Calculated properties

When the (110) surface of Ti2CuIn (space group P4/mmm) is calculated with r2SCAN+rVV10, the surface energy is 1.69 J/m².
Experimentally, MgTi2O5 (Cmcm) has a band gap of 3.6 eV (298 K). We ran DD-r2SCANH on karrooite (MgTi$_2$O$_5$) (space group Cmcm) and found that its computed band gap is 5.20 eV.
We ran hybrid DFT (HSE06) on Ba$_2$O(SO$_4$) (space group C2/m) and found that its computed band gap is 4.95 eV.
When Rb$_4$CaCl$_6$ (space group R$\bar{3}$c) is calculated with r2SCAN+rVV10, the net moment is 0.00 μB per atom.
We ran r2SCAN+rVV10 on Cu2AuAsTe4 (space group I-42m) and found that its shear modulus is 20 GPa and its Young's modulus is 54 GPa.
We ran r2SCAN+rVV10 on YCl (space group R$\bar{3}$m) (remark: the magnetic order is undecided) and found that its net moment is 0.43 μB per atom.
When CdGa$_2$SnAs$_4$ (space group I$\bar{4}$2m) is calculated with evGW0 from r2SCAN, the least direct gap by evGW0 is 0.63 eV.
We ran DFT (r2SCAN) on the YbCl$_2$ (001) surface (space group Pbca) and found that its surface energy is 0.45 J/m².
In the lab, Nd2Zr2O7 (Fd-3m) shows a linear thermal expansion coefficient of 9.6 10⁻⁶/K. We ran r2SCAN, quasi-harmonic to first order on pyrochlore Nd$_2$Zr$_2$O$_7$ and found that its mean linear thermal expansion at 300 K by r2SCAN is 11.2 10⁻⁶/K, its mean linear thermal expansion from 300 to 1000 K by r2SCAN is 12.3 10⁻⁶/K, its mean Grüneisen parameter at 300 K by r2SCAN is 2.43 and its thermal pressure coefficient at 300 K by r2SCAN is 5.76 MPa/K.
We ran DFT (r2SCAN) on the Ga$_2$Si$_2$O$_7$ (001) surface (space group P2$_1$/c) and found that its surface energy is 0.94 J/m².
When AsO$_2$ (space group Pnma) is calculated with r2SCAN+rVV10, the computed band gap is 4.49 eV.
When Sc7HfW12O48 (space group P1) is calculated with DFT (r2SCAN), the energy of formation is -2.77 eV per atom.
When Mg$_3$Hg$_{12}$TiS$_{16}$ (space group I$\bar{4}$3m) is calculated with r2SCAN+rVV10, the bulk modulus is 60 GPa.
When ScPdGa (space group Pnma) is calculated with DFT (r2SCAN), the shear modulus is 36 GPa and the Young's modulus is 97 GPa.
When Ni$_6$O$_7$ (space group P$\bar{1}$) is calculated with DFT (r2SCAN), the density is 6.32 g/cm³, the energy above competing phases is 49 meV/atom and the cohesive energy is 4.78 eV/atom.
When YZr$_4$N$_6$ (space group C2/m) is calculated with r2SCAN+rVV10, the shear modulus is 132 GPa and the Young's modulus is 326 GPa.
When interstitial Ag in Mg2SnGeN4 (space group Pmn21) is calculated with r2SCAN, against HSE06's band edges, the defect's deepest level, from the nearer band edge is 0.28 eV.
When P at the S position (PS) in GaSBr$_7$ (space group Pc) is calculated with the study of a defect (r2SCAN+rVV10, against HSE06's band edges, with one trapped carrier's self-interaction removed), the defect's formation energy in mid-gap, under the growth that favours it is 0.70 eV.
Experimentally, Na2ZnBr4 (Pnma) has a volume of 29.81 Å³/atom (diffraction). When Na2ZnBr4 (space group Pnma) is calculated with r2SCAN+rVV10, the volume is 28.7 Å³ per atom.
We ran r2SCAN+U on CaCu$_3$O$_4$ (space group Pm$\bar{3}$n) and found that its density is 5.71 g/cm³ and its energy above competing phases is -10 meV/atom.
We ran HSEsol on LaScSe$_3$ (space group Pnma) and found that its net moment is 0.00 μB per atom.
We ran DFT (r2SCAN) on Mg$_2$AlO$_2$(BO$_3$) (space group Pbam) (non-spin-polarized) and found that its density is 3.41 g/cm³ and its cohesive energy is 6.04 eV/atom.
When the Y$_6$WO$_{12}$ (0001) surface (space group R$\bar{3}$) is calculated with r2SCAN+rVV10, the surface energy is 1.06 J/m².
We ran r2SCANh on Y$_{12}$Bi$_3$NbO$_{28}$ (space group C2/m) and found that its volume is 13.6 Å³ per atom.
We ran r2SCAN+rVV10 on TiSi$_2$O$_6$ (space group C2) and found that its shear modulus is 25 GPa and its Young's modulus is 57 GPa.
We ran DFT (r2SCAN) on the full-Heusler ScNi$_2$Sn (110) surface (slab: large) and found that its adsorption energy of H by r2SCAN is -0.941 eV.
We ran DFT (r2SCAN) on Sc$_4$GaTe$_3$ (space group P2/c) and found that its density is 5.32 g/cm³, its energy above competing phases is 29 meV/atom, its cohesive energy is 4.39 eV/atom and its states at Fermi level is 0.37 per eV per atom.
When the (101) surface of Sr2Bi (space group I4/mmm) is calculated with DFT (r2SCAN), the work function is 2.27 eV.
We ran DFT (r2SCAN) on FeSiB (space group Cmcm) and found that its net moment is 0.83 μB per atom.
We ran r2SCAN+U on MgMnGeO$_4$ (space group P4$_1$22) and found that its largest atomic moment is 4.05 μB, its magnetisation is 0.00 T and its lead of parallel spins over the best other order is -21 meV per magnetic atom.
When La$_4$Pb$_3$ (space group I$\bar{4}$3d) is calculated with DFT (PBEsol), the net moment is 0.00 μB per atom.
When Ca$_3$UO$_6$ (space group P2$_1$/c) is calculated with hybrid DFT (HSE06), the computed band gap is 4.07 eV.